DFT results

Hf2S (space group P-3m1) by DFT-HSE06 (remark: doubtful: it includes the strain energy of another functional's geometry) -> formation energy per atom -1.13 eV atom⁻¹
Cu2HfSSe2 (space group P-1), neutral S vacancy, 24-atom cell by DFT-r2SCAN -> mean radial displacement of the defect's first coordination shell (positive outward) -0.101 Å, largest displacement of a host atom 0.361 Å
In5P2AsSb2 (space group Imm2) by PET-OMat-S (machine-learned potential) -> bulk modulus 45 GPa
Y2Ir2O7 (yttrium iridium oxide) (space group Fd-3m) by AM05 -> calculated band gap Eg 0.00 eV [experimental value: band gap 0.4 eV (optical conductivity at low temperature)]